DFT results

At the r²SCAN+D3(BJ)-ATM level, In substituting for Ge in V7Ge in Pm-3 (1 in 4) shows a density of states N(E) averaged over approximately EF ± 0.4 eV of 1.009 states/eV per atom.
At the r²SCAN level, a substitutional phosphorus impurity at the carbon site in V3SiC in Cmcm, no. 63 (1 in every 6 substituted) shows a substitution energy of 1.8 eV.
According to PET-OMAD-S (machine-learned potential), ordered GaP0.4Sb0.6 in Imm2, no. 44 has a Debye temperature from elastic constants of 286.8 K.
At the rMS-RPBEl level, a neutral zinc vacancy (next to 2 Au, 8 Ni and 2 Zn) in intermetallic Ni6AuZn5 in P2/m, no. 10 (supercell of 24 atoms) shows a density of states N(E) averaged over approximately EF ± 0.4 eV of 0.625 states/eV per atom.
According to GGA-PBEsol, neutral interstitial boron in gold bismuth antimonide (Au3Bi5Sb) in P31m, no. 157 (supercell of 27 atoms) has a density of states N(E) averaged over approximately EF ± 0.4 eV of 0.473 states/eV per atom.
At the HSE level, the (100) face of intermetallic Au6AgIn3 in P21/m, no. 11 (d_slab = 8.2 Å) shows a density of states N(E) averaged over approximately EF ± 0.2 eV of 0.232 states/eV per atom.
According to r²SCAN, HfTaNbWSi2 in Cm has a calculated density of 11.84 g/cm³, an average nearest-neighbor distance ⟨dNN⟩ of 2.603 Å, an average distance from Ta to its 15 nearest neighbors of 3.028 Å and an average distance from Nb to its 15 nearest neighbors of 3.027 Å.
According to HISS, intermetallic CaAu2Zn5 in Immm, no. 71 has a density of states N(E) averaged over approximately EF ± 0.2 eV of 0.321 states/eV per atom.
At the MS-B86bl level, yttrium nickel bromide (Y6NiBr10) in P-1, no. 2 shows a calculated bandgap energy of 0.7 eV.
At the HSE level, the (001) surface of Ta2WGe3Si3 in C2 (6.6 Å film) (remark: doubtful: it includes the strain energy of another functional's geometry) shows a specific surface energy of 2.2 J/m².
At the rVV10 level, a 2D slab of CaBiBS4 in C2/m, no. 12 (2-layer stack) shows an electron band mass of 0.40 m₀.
At the r²SCAN level, the (110) face of niobium platinum silicide (NbPtSi) in Pnma, no. 62 (d_slab = 4.9 Å) shows an E_vac − EF of 4.8 eV.
According to PET-OMat-S (machine-learned potential), Co2PdSi2 in P4/mbm (remark: without LO-TO splitting) has an ω_max(Γ) of 412 cm⁻¹.
According to r²SCAN, calcium orthostannate in Pbam, no. 55 has a calculated bandgap energy of 3.5 eV. As measured, Ca2SnO4 (Pbam) has a band gap of 5.05 eV.
According to r²SCAN, Cd substituting for Al (6-fold site) in Y3Ag2Al7 in C2/m (1 in 21) has a substitution energy of 0.6 eV.
According to PET-OMat-S (machine-learned potential), cobalt silicide (Co5Si) in P4/mmm, no. 123 has a GH of 90.83 GPa, an isotropic Young's modulus in the Voigt–Reuss–Hill (VRH) scheme of 236.4 GPa, a C11 of 307.5 GPa, a C12 of 105.9 GPa, a C13 of 179.1 GPa and a C33 of 243.4 GPa.
According to r²SCAN, Cs2InCrI2Cl4 in I4/mmm, no. 139 (remark: doubtful) has an electron band mass of 0.22 m₀.
At the v2-sregTM level, a slab cut parallel to the (001) plane of intermetallic Mg2YNi (thickness t ≈ 12 Å (ordered-cell indices), In substitution at the outermost Mg sites) shows a density of states N(E) averaged over approximately EF ± 0.2 eV of 0.762 states/eV per atom.
According to PET-MAD-S 1.6 (machine-learned potential), the (100) face of intermetallic HfVGa in P4/nmm, no. 129 (d_slab = 9.2 Å) has a specific surface energy of 2.4 J/m².
At the r²SCAN+D3(BJ)-ATM level, the (100) face of cesium tantalum oxide (Cs3TaO4) in I-42m, no. 121 (d_slab = 6.1 Å) shows a conduction band minimum below the vacuum level of 0.5 eV.
According to HISS, the (100) face of Hf5C4N in C2/m, no. 12 (d_slab = 18.7 Å) has a density of states N(E) averaged over approximately EF ± 0.2 eV of 0.182 states/eV per atom.
At the HSE level, hafnium manganese boride (Hf2MnB2) in P4/mbm, no. 127 shows a density of states N(E) averaged over approximately EF ± 0.2 eV of 0.237 states/eV per atom.
According to optPBE-vdW, 1T-tin diselenide in P-3m1, no. 164 has a calculated maximum gap around the Fermi energy of 0.499 eV and a calculated ε(lowest unoccupied) − ε(highest occupied) of 0.499 eV. Experimentally, it has a band gap of 1.23 eV (piezoreflectance and absorption).
According to GGA-PBEsol, neutral interstitial carbon in intermetallic VNi2Zn in P4/mmm, no. 123 (relative to the pure elements, supercell of 32 atoms) has a formation energy E_f of 0.0 eV.